Simulation summary

compound & symmetry & measured & functional & cell volume per atom [A^3/atom] \\
\hline
KTbS2 & R-3m & volume = 25.94 Å³/atom (295 K, diffraction) & MACE-MPA-0 (machine-learned potential) & 26.5 \\